Calculations on tetragonal GaPtMg2Sr (space group I4mm) with SOGGA11 yield a ΔHf of -0.60 eV atom⁻¹.
Calculations on 3R-molybdenum ditelluride with HSE06 (remark: doubtful: it includes the strain energy of another functional's geometry) yield a ΔHf of -0.33 eV atom⁻¹. Experimentally, MoTe2 (P21/m) has a formation enthalpy of -84 kJ/mol (powder, 298.15 K, quoted from O'Hare and Hope).
With MACE-MPA-0 (machine-learned potential), we obtain for monoclinic MgAs2S6 (space group C2/m) a ΔHf of -0.17 eV atom⁻¹.
With MACE-MPA-0 (machine-learned potential), we obtain for CaLaIrCu (space group Amm2) a ΔHf of -0.43 eV atom⁻¹.
With r2SCAN+D4, we obtain for tetragonal lithium gallium sulfide (space group I-42d) a ΔHf of -1.25 eV atom⁻¹.
With r2SCAN+D3(BJ), we obtain for trigonal Ti2WTaS8 (space group P3m1) a ΔHf of -1.27 eV atom⁻¹.
With GGA-PBEsol, we obtain for WTaGeSi3 (space group Cm) a ΔHf of -0.40 eV atom⁻¹.
With SCAN, we obtain for Zn3S2Se (space group Imm2) (remark: doubtful: it includes the strain energy of another functional's geometry) a ΔHf of -0.89 eV atom⁻¹.
Calculations on rhombohedral ordered ZnSe0.5Te0.5 (space group R-3m) with LAK (remark: doubtful: it includes the strain energy of another functional's geometry) yield a ΔHf of -0.29 eV atom⁻¹.
With GGA-PBEsol, we obtain for tetragonal ZnHg2MgTe4 (space group P-4m2) a ΔHf of -0.37 eV atom⁻¹.
With BLYP, we obtain for cubic GaCuPtMg (space group F-43m) a ΔHf of -0.49 eV atom⁻¹.
Calculations on orthorhombic Sn2GaMn6Si3 (space group Cmmm) with MACE-MPA-0 (machine-learned potential) yield a ΔHf of -0.08 eV atom⁻¹.
Calculations on tetragonal BaCa2PBi (space group P4mm) with GGA-PBEsol yield a ΔHf of -0.99 eV atom⁻¹.
Calculations on Pb3SSe2 (space group C2/c) with PET-OMAD-S (machine-learned potential) yield a ΔHf of -0.53 eV atom⁻¹.
With vdW-DF-cx, we obtain for orthorhombic PtLaCa (space group Cmcm) a ΔHf of -0.73 eV atom⁻¹.
With rVV10, we obtain for trigonal SnAs2O6F2 (space group P-3m1) a ΔHf of -1.48 eV atom⁻¹.
Calculations on tetragonal IrLaSb (space group I41md) with HSE06 (remark: doubtful: it includes the strain energy of another functional's geometry) yield a ΔHf of -1.01 eV atom⁻¹.
Calculations on CaPdAs (space group P-6m2) with MS2 (remark: doubtful: it includes the strain energy of another functional's geometry) yield a ΔHf of -0.94 eV atom⁻¹.
With LDA, we obtain for NbSbO5 (space group P4/n) (remark: doubtful: it includes the strain energy of another functional's geometry) a ΔHf of -2.19 eV atom⁻¹.
With mBEEF, we obtain for tetragonal Ca4PAsO (space group I4mm) a ΔHf of -1.86 eV atom⁻¹.
With HSE06, we obtain for cubic AlGaPd (space group F-43m) a ΔHf of -0.64 eV atom⁻¹.
Calculations on hexagonal Au2Sc3Mg3 (space group P-62m) with r2SCAN+rVV10 yield a ΔHf of -0.49 eV atom⁻¹.
With PET-OMat-S (machine-learned potential), we obtain for hexagonal AlYGe (space group P-6m2) a ΔHf of -0.61 eV atom⁻¹.
With LAK, we obtain for AgIn3As2Te2 (space group P-4m2) (remark: doubtful: it includes the strain energy of another functional's geometry) a ΔHf of -0.42 eV atom⁻¹.
With MACE-MPA-0 (machine-learned potential), we obtain for cubic CoMoCr2 (space group Fm-3m) a ΔHf of 0.17 eV atom⁻¹.
With LDA, we obtain for monoclinic Al4RhIr (space group C2/m) (remark: doubtful: it includes the strain energy of another functional's geometry) a ΔHf of -0.77 eV atom⁻¹.
Calculations on AlBiO2 (space group C2/m) with r²SCAN yield a ΔHf of -2.01 eV atom⁻¹.
Calculations on rhombohedral Zn2AuBa (space group R-3m) with r2SCAN+SOC yield a ΔHf of -0.43 eV atom⁻¹.
With OFR2, we obtain for tetragonal NbTiHfN3 (space group I4mm) a ΔHf of -1.73 eV atom⁻¹.
With OFR2, we obtain for orthorhombic FeMnB2 (space group Imm2) a ΔHf of -0.23 eV atom⁻¹.
Calculations on MoCo2B2 (space group I4/mmm) with PET-OMat-S (machine-learned potential) yield a ΔHf of -0.32 eV atom⁻¹.
With r²SCAN, we obtain for tetragonal AgPtMg2 (space group P4/mmm) a ΔHf of -0.55 eV atom⁻¹.